Calculated properties

| Compound | Space group | experimental value | Functional | Remark | Volume [Å³/atom] |
|---|---|---|---|---|---|
| YSc₄AlGaN₇ | Cm, No. 8 | - | DFT (r2SCAN) | doubtful: this method may have relaxed the cell to another structure than the given one | 11.5 |
| ordered InP₀.₈As₀.₂ | Imm2, No. 44 | - | MACE-MPA-0+D3(BJ) (machine-learned potential) | - | 26.4 |
| IrCoGe2 | P21 | - | DFT (PBEsol) | - | 13.4 |
| EuSnN2 | P3m1 | - | PET-OMat-S (machine-learned potential) | - | 18.5 |
| ordered Sn₀.₅Si₀.₅O₂ | F222, No. 22 | - | DFT (PBE) | - | 17.8 |
| Ga2PAs | P3m1 | - | PET-OMAD-S (machine-learned potential) | - | 21.4 |
| rhombohedral tetraaluminium tricarbide | - | volume 11.42 Å³/atom (diffraction) | SevenNet-0+D3(BJ) (machine-learned potential) | - | 11.4 |
| vacancy-ordered double perovskite caesium hexachloroplumbate(IV) | - | volume 31.38 Å³/atom (diffraction) | DFT (PBE) | - | 35.4 |